Calculated properties

With DFT (PBEsol), we obtain for ordered Hf₀.₅Zr₀.₅O₂ (P4̄m2, no. 115) (-0.8% [110] uniaxial strain) a volume per atom of 11 Å3/atom.

With DFT (PBEsol), we obtain for Ru₃Co₂Ni₃ (P4̄m2, no. 115) (with the lattice vectors of Fe₃Co₂Ni₃) a calculated energy band gap of 0.0 eV.

Calculations on In₂BNAs₂ (P3m1, no. 156) (pressure: 4.5 GPa) with r²SCAN+rVV10 yield a volume per atom of 19 Å3/atom.

With DFT (PBEsol), we obtain for Li₂MnFeO₄ (P2, no. 3) a volume per atom of 9 Å3/atom.

Calculations on WMoS₂Se₂ (P6̄m2, no. 187) with optB86b-vdW (remark: without LO-TO splitting) yield a maximum zone-center phonon frequency (no LO-TO splitting) of 448 cm⁻¹.

Calculations on In₃GaSe₃S (P3m1, no. 156) (+1.5% equibiaxial strain in (0001)) with HSEsol yield a calculated energy band gap of 0.8 eV.

Calculations on Al4SbAs3 (P-43m) with PBEsol+D3(BJ) yield a volume per atom of 24 Å3/atom.

With DFT (PBE), we obtain for Na2ZnGeO4 (P-3m1) an electronic density of states near the Fermi level (within about 0.2 eV) of 0.633 states/eV per atom.

Calculations on Cu (Fm3̄m, no. 225) with SevenNet-0 (machine-learned potential) yield a Hill-averaged shear modulus GH of 37.86 GPa, a Young's modulus (Voigt–Reuss–Hill average) of 104.4 GPa, a stiffness matrix element C11 of 175.9 GPa, a stiffness matrix element C12 of 126.6 GPa, a stiffness matrix element C44 of 50.51 GPa and a Poisson's ratio from the Hill-averaged bulk and shear moduli of 0.378. Measurements on it find a shear modulus of 46.4 GPa (polycrystal, 293 K, annealed electrolytic copper), a Young's modulus of 123 GPa (approximate value), a C11 of 168.4 GPa (fcc), a C12 of 121.4 GPa (A1, single crystal, 298 K, adiabatic), a C44 of 75.6 GPa (cubic, single crystal) and a Poisson's ratio of 0.35 (fcc).

With revTPSS, we obtain for TaV₂MoSe₆ (R3, no. 146) (remark: doubtful) a magnetic moment per atom of 0.3 Bohr magnetons per atom.

With DFT (PBEsol), we obtain for ScTaO₄ (Cmc2₁, no. 36) (+3% equibiaxial strain in (001)) an energy difference ΔE with respect to the unstrained lattice of 20.51 meV per atom and an avg. in-plane stress (+ = tension) of 8.992 GPa.

With DFT (PBEsol), we obtain for ordered In₀.₈Al₀.₂Sb (Imm2, no. 44) (pressure: 1 GPa) a longest In bond length in the first coordination shell of 2.808 angstrom and a relative change in volume ΔV/V0 of -2.190 %.

Calculations on MgNiO2 (P3m1) with DFT (PBE) (remark: doubtful) yield a magnetic moment per atom of 0.5 Bohr magnetons per atom.

With DFT (PBE), we obtain for BaCo₂CN (Fmmm, no. 69) (-3% equibiaxial strain in (001)) an electronic density of states near the Fermi level (within about 0.2 eV) of 0.540 states/eV per atom, an energy difference ΔE with respect to the unstrained lattice of 43.87 meV per atom and an avg. in-plane stress (+ = tension) of -14.25 GPa.

With DFT (r2SCAN), we obtain for TaMoGeSi₃ (Amm2, no. 38) an electronic density of states near the Fermi level (within about 0.2 eV) of 0.249 states/eV per atom.

Calculations on ZnN2O6 (Pa-3) (-4.5% biaxial strain in the (110) plane) with SevenNet-0 (machine-learned potential) yield an energy difference ΔE with respect to the unstrained lattice of 9.704 meV per atom and an avg. in-plane stress (+ = tension) of -2.758 GPa.

Calculations on Ti₄HfCN₄ (R3m, no. 160) (+2% [112̄0] uniaxial strain) with DFT (PBE) yield a unit-cell edge length c of 37.16 angstrom, a crystal density of 7.070 g/cm3, a ⟨dNN⟩ of 2.144 angstrom, a shortest center-to-vertex distance in the Hf coordination polyhedron of 2.228 angstrom, a longest Hf bond length in the first coordination shell of 2.265 angstrom and an average lateral strain of -0.453 %.

Calculations on InGaTlSb3 (Imm2) with DFT (PBEsol) yield a volume per atom of 33 Å3/atom.

Calculations on 3C-SiC (F4̄3m, no. 216) with DFT (PBEsol) yield a ΔEf of -0.3 eV per atom. As measured, it has a formation enthalpy of -65.3 kJ/mol (cubic, beta, 298.15 K).

With DFT (PBE), we obtain for α-Sn (Fd-3m) (at 0.5 GPa) a volume per atom of 36 Å3/atom. Experiment gives Sn (Fd-3m) at ambient pressure a volume of 34.19 Å³/atom (diffraction).

Calculations on Mo₆IrAu (Pm3̄, no. 200) with PET-OMAD-S (machine-learned potential) yield a bulk modulus B0 of 262 GPa.

With DFT (PBEsol), we obtain for InGaO3 (R3c) (-0.8% uniaxial strain along [11-20]) a lowest zone-center optical phonon frequency (negative if imaginary) of 133.5 cm⁻¹.

Calculations on MnZnO₂ (P6̄m2, no. 187) with DFT (PBEsol) (remark: not the ground state) yield a magnetic moment per atom of 1.2 Bohr magnetons per atom.

With DFT (PBEsol), we obtain for fcc YH₃ (-2.4% equibiaxial strain in (001)) a volume per atom of 8 Å3/atom. As measured, unstrained YH3 (P-3c1) has a volume of 9.57 Å³/atom (diffraction).